Computed values

Au₄Al(001) surface (P2₁3, cubic), film 13.8 angstroms in thickness by DFT-PBEsol → surface energy per unit area 1.2 J m⁻²
TaMn₄Zn (F4̄3m, cubic) by BLYP (remark: doubtful) → maximum site-projected spin moment 0.422 μB
TiFe₄Zn (F4̄3m, cubic), neutral iron-on-zinc antisite (FeZn), 24-atom simulation cell, with respect to the elemental phases by PET-OMat-S (machine-learned potential) → E_form 0.2 eV
BaMgPtGe₂ (I4̄m2, tetragonal) by DFT-PBEsol → minimum optical phonon frequency ω_min at the Γ point (imaginary modes negative) 62.03 cm⁻¹
Ir₃RhIn₄ (I4/mmm, tetragonal), neutral iridium-on-indium antisite (IrIn), cell size N_atoms = 32 by r2SCAN+SOC → D(E) averaged from about 0.4 eV below to about 0.4 eV above E_F 0.515 states/eV per atom
AgIn₂SbTe₂ (I4̄m2, tetragonal) by DFT-PBEsol → B_0 44 GPa
MoReSe₄ (Pmmn, orthorhombic), 2D slab, 4 layers thick by r2SCAN+SOC → D(E) averaged from about 0.2 eV below to about 0.2 eV above E_F 0.465 states/eV per atom
SrCu(112̄0) surface (R3̄m, rhombohedral), film 8.5 angstroms in thickness by DFT-PBEsol (remark: doubtful) → D(E) averaged from about 0.2 eV below to about 0.2 eV above E_F 0.526 states/eV per atom
MgTl2SnTe4 (I-42m), Sb substituting for Sn, 1 in 4 by SOGGA (remark: doubtful) → M_tot per cell 0.495 μB, maximum site-projected spin moment 0.044 μB
zinc aluminum selenide(101) surface (I4̄2m, tetragonal), film 4.9 angstroms in thickness by hybrid DFT (HSE06) → calculated direct band gap 2.623 eV [experimental value: bulk ZnAl2Se4 (I-4): band gap 3.52 eV (13 K, optical energy gap)]
LiMgPdSn-type TiFeCoSn(110) surface, film 6.3 angstroms in thickness by r2SCAN+rVV10 (remark: doubtful) → work function φ 4.6 eV
Zr₄NbPd₃(110) surface (P4/mmm, tetragonal), film 9.6 angstroms in thickness by DFT-PBEsol → work function φ 3.9 eV
ZrMnZn₄ (F4̄3m, cubic), neutral missing manganese atom (VMn), cell size N_atoms = 24 by PBEsol+DMFT → max. long-lived d moment (PM state) 2.318 μB, maximum equal-time d-shell moment 2.934 μB
K4I3Cl (Pm-3m) by DFT (LDA) → B_0 17 GPa
SrTaF₇(010) surface (P2₁/m, monoclinic), film 3.6 angstroms in thickness by HSE12s → calculated VBM–CBM gap 8.7 eV
sodium hexafluoroiridate(IV) (P3̄1m, trigonal), neutral missing fluorine atom (VF), cell size N_atoms = 27 by DFT (r2SCAN) → calculated widest gap in the density of states around E_F 1.660 eV, calculated E_LUMO − E_HOMO 0.098 eV